Calculated properties

- 24H-CdI2, two-dimensional crystal, 2 layers: r²SCAN+D3(BJ) mean nearest-neighbor separation 3.002 Å, height difference Δz between the highest and lowest atoms 10.40 Å, mean interlayer d-spacing 6.945 Å
- Bi2Al3V3Sb (C2): DFT-LDA net spin moment 0.14 μB/atom
- Sn4S2TeSe, two-dimensional crystal: HSE06 hybrid DFT (remark: doubtful) electron affinity 3.32 eV
- MoHf3C4 (R-3m), neutral V_C (next to 6 Hf), 32-atom cell: GGA-PBEsol density of states N(E) averaged over approximately E_F ± 0.4 eV 0.255 states/eV per atom
- MoWSe3Te (Pmc21): GLLB-SC hole effective mass m_h* harmonically averaged over directions 1.026 m0
- LiO4I (I41/a): HSE06@PBE calculated VBM–CBM gap 3.63 eV
- Ni (Fm-3m), (001) surface, 10.4 Å film: MACE-MPA-0 (machine-learned potential) surface energy σ 3.28 J/m2 [measured: Ni (Fm-3m): mean surface energy = 2.28 J/m² (solid-vapor surface)]
- rock-salt SrO, (001)-oriented surface, 7.7 Å film: PBE+D4 calculated lowest direct band-gap energy E_dir 2.541 eV [measured: bulk SrO (NaCl type, Fm-3m): smallest direct gap = 5.79 eV (single crystal, 2 K, direct gap at X point)]
- BiMgK, slab cut parallel to the (100) plane, about 7 Å thick (on the ordered crystal's own axes), with In for the outermost K: GGA-PBEsol mean nearest-neighbor separation 3.012 Å, height difference Δz between the highest and lowest atoms 5.341 Å, nearest-neighbor distance between a substituted site and the rest of the film 3.305 Å
- MoK2Cl6 (Fm-3m), (111)-oriented surface, 16.8 Å film: GGA-PBEsol surface energy σ 0.07 J/m2
- PtSnZr2S8 (C2/m): optB88-vdW calculated VBM–CBM gap 0.70 eV
- NaAlF4 (Cmcm): r2SCAN meta-GGA average volume per atom 11.7 Å^3/atom [measured: volume = 11.86 Å³/atom (293 K, diffraction)]
- MgZn3O4 (Pm): DFT-LDA average volume per atom 11.5 Å^3/atom
- B4C2TeSe, two-dimensional crystal: revPBE (remark: doubtful) work function φ 2.65 eV
- WC (R3m), neutral C_i, 28-atom cell, C-rich: PET-MAD-S 1.6 (machine-learned potential) (remark: doubtful: it includes the strain energy of another functional's geometry) defect formation energy 4.73 eV
- Ni2HfSi2 (I4/mmm), Bi_Si, 1 in 10: GGA-PBEsol density of states N(E) averaged over approximately E_F ± 0.4 eV 0.489 states/eV per atom
- Al3As3N8 (Pm), neutral H_i, 28-atom cell: GGA-PBE density of states N(E) averaged over approximately E_F ± 0.4 eV 0.080 states/eV per atom
- La (I4/mmm), Sr substituting for La, 1 in 36: GGA-PBEsol density of states N(E) averaged over approximately E_F ± 0.4 eV 1.571 states/eV per atom
- Ge6SiC (P3m1), Ga_Ge (site 3 of 6), 1 in 24: r2SCAN meta-GGA substitution energy E_sub 0.08 eV
- rutile SnO2, (001)-oriented surface, 9.7 Å film: HSE06 hybrid DFT ionization potential 7.77 eV [measured: SnO2 (P42/mnm): ionisation energy = 8.6 eV]
- tellurite (TeO2): PBE+D3(BJ) average volume per atom 15.2 Å^3/atom [measured: volume = 15.36 Å³/atom (diffraction)]
- L12 AuPd3: GGA-PBEsol average volume per atom 15.1 Å^3/atom
- TaVO4 (Cmmm), (100)-oriented surface, 6.6 Å film: GGA-PBE work function φ 4.49 eV
- NaMnP (P4/nmm): GGA-PBEsol average volume per atom 16.1 Å^3/atom